Band gap: theory against experiment

### KTaN2 (Pbca)
| source | value | notes |
|---|---|---|
| HSE06 hybrid DFT | 3.75 eV | calculated |
| r2SCAN meta-GGA | 3.08 eV | calculated |
| lab | 2.5 eV | powder, diffuse reflectance |

### CoS2 (Pa-3)
| source | value | notes |
|---|---|---|
| DFT (PBE) | 0.00 eV | calculated |
| HSE06 hybrid DFT | 0.00 eV | calculated |
| DFT (PBEsol) | 0.00 eV | calculated |
| lab | 0 eV | a metal, no gap |

### Cs5P5Se12 (P-4)
| source | value | notes |
|---|---|---|
| r2SCAN meta-GGA | 1.80 eV | calculated |
| DFT (PBE) | 1.48 eV | calculated |
| DFT (PBEsol) | 1.35 eV | calculated |
| lab | 2.17 eV | optical gap, approximate absorption edge |

### Ce3PdIn11 (P4/mmm)
| source | value | notes |
|---|---|---|
| r2SCAN meta-GGA | 0.00 eV | calculated |
| lab | 0 eV | a metal, no gap |

### gamma-glycine (C2H5O2N)
| source | value | notes |
|---|---|---|
| r²SCAN+D4 | 5.56 eV | calculated |
| vdW-DF2 | 4.91 eV | calculated |
| lab | 4.86 eV | optical gap, UV-vis transmission |

### UCuSn (P63/mmc)
| source | value | notes |
|---|---|---|
| r2SCAN meta-GGA | 0.00 eV | calculated |
| DFT (PBE) | 0.00 eV | calculated |
| HSE06 hybrid DFT | 0.00 eV | calculated |
| lab | 0 eV | CaIn2 type, a metal, no gap |

### rock-salt VN (Fm-3m)
| source | value | notes |
|---|---|---|
| PBE0 | 2.07 eV | calculated |
| r2SCAN meta-GGA | 0.00 eV | calculated |
| DFT (PBEsol) | 0.00 eV | calculated |
| lab | 0 eV | NaCl type, a metal, no gap |

### LaVSb3 (Pbcm)
| source | value | notes |
|---|---|---|
| r2SCAN meta-GGA | 0.00 eV | calculated |
| r²SCAN+rVV10 | 0.00 eV | calculated |
| lab | 0 eV | metallic, no gap |